Calculated properties

SrNb₂O₆ (strontium niobium oxide) (C2/m, #12) by DFT-PBEsol -> average volume per atom 14.5 Å^3/atom; vs experimental value: SrNb2O6 (P21/c): volume = 13.18 Å³/atom (diffraction)
Rb2Pt3Se4 (Fmmm) by vdW-DF-cx -> average volume per atom 26.8 Å^3/atom
Nb3CuRh2 (C2/m) by DFT-HSE06 -> average volume per atom 15.2 Å^3/atom
ZrAuCd₄ intermetallic (P6/mmm, #191) by DFT-HSE06 -> average volume per atom 20.6 Å^3/atom
Ru₂AgCu₅ intermetallic (P4/mmm, #123) by r²SCAN+SOC -> average volume per atom 12.9 Å^3/atom
LaGa₆Zn intermetallic (P4/mmm, #123) by WC -> average volume per atom 19.3 Å^3/atom
Ba1 Ge1 Si1 Zn2 (I4mm, #107) by DFT-PBEsol -> average volume per atom 20.3 Å^3/atom
LaNiCuGa intermetallic (R3m, #160) by HSE03 -> average volume per atom 19.1 Å^3/atom
TiAu3 (R-3m) by DFT-PBEsol -> average volume per atom 17.0 Å^3/atom
MgNb₂Si₂ (magnesium niobium silicide) (P4/mbm, #127) by BLYP -> average volume per atom 16.8 Å^3/atom
Ga4 N1 P1 Sb2 (Amm2, #38) by SCAN+rVV10 -> average volume per atom 21.4 Å^3/atom
BaCaZnMg intermetallic (F-43m, #216) by PET-OMat-S (machine-learned potential) -> average volume per atom 32.6 Å^3/atom
Cu2 S1 Se5 Sn2 Y2 (P1, #1) by DFT-r2SCAN -> average volume per atom 24.3 Å^3/atom
Ti₃Te₄ (titanium telluride) (R-3m, #166) by rVV10 -> average volume per atom 26.4 Å^3/atom
Ni₃CuAl₂ intermetallic (P4/mmm, #123) by HSEsol+SOC -> average volume per atom 11.2 Å^3/atom
HfZrCo₂As₂ (hafnium zirconium cobalt arsenide) (P-4m2, #115) by DFT-r2SCAN -> average volume per atom 16.1 Å^3/atom
Cu₂ZrTe₃ (copper zirconium telluride) (C2/m, #12) by DFT-PBEsol -> average volume per atom 24.0 Å^3/atom
SrRu₂O₆ (strontium ruthenium oxide) (P-31m, #162) by vdW-DF3-opt2 -> average volume per atom 13.5 Å^3/atom
InP (indium phosphide) (P4₂/mnm, #136) by DFT (LDA) -> average volume per atom 26.0 Å^3/atom; vs experimental value: InP (F-43m): volume = 25.27 Å³/atom (diffraction)
TaNiCo₄ intermetallic (F-43m, #216) by EAM (force field) -> average volume per atom 12.2 Å^3/atom
Mg₂HgZn₂Se₅ (magnesium mercury zinc selenide) (I-4m2, #119), under 2 GPa pressure by r²SCAN+D4+SOC -> average volume per atom 24.3 Å^3/atom
Rb2K2Ag2AsP (Pm) by N12 -> average volume per atom 30.3 Å^3/atom
C5 Ge1 Si5 Sn1 (P3m1, #156) by GFN1-xTB (tight binding) -> average volume per atom 13.0 Å^3/atom
Ge6 Si1 Sn3 (R3m, #160) by vdW-DF2 -> average volume per atom 29.9 Å^3/atom